{"compound": "MnCr6Ga6", "space_group": "Immm", "method": "PBEsol", "density of states within about 0.4 eV of the Fermi level [states/eV per atom]": 0.752, "spin polarisation near the Fermi level [%]": 12.65, "largest spin moment on one atom [μB]": 3.359}
{"compound": "Sr2MgPd4Sb3", "space_group": "P-4m2", "method": "vdW-DF-cx", "density of states within about 0.2 eV of the Fermi level [states/eV per atom]": 0.420}
{"compound": "CaMgSb", "space_group": "I4/mmm", "method": "r2SCAN+rVV10", "calculated band gap [eV]": 0.00}
{"compound": "Ti2GaN", "space_group": "P63/mmc", "system": "+2.25% strain applied along the [0001] axis", "method": "TASK", "density of states within about 0.2 eV of the Fermi level [states/eV per atom]": 0.372}
{"compound": "Cu3AsS4", "space_group": "P-43m", "method": "MS-B86bl", "density of states within about 0.2 eV of the Fermi level [states/eV per atom]": 0.304}
{"compound": "C5H8O3S2", "space_group": "P21/c", "method": "HSE06+D3", "volume [Å³ per atom]": 11.1, "measured": "volume 11.37 Å³/atom (150 K, diffraction)"}
{"compound": "Cr2Ge4SeTe5", "space_group": "C2/m", "method": "PBEsol+DMFT", "largest lasting moment of a d shell in the paramagnet [μB]": 4.191, "largest instantaneous moment of a d shell [μB]": 4.296}
{"compound": "Al4Ru2CoCu", "space_group": "Amm2", "method": "PBEsol", "net magnetic moment [μB per atom]": 0.02}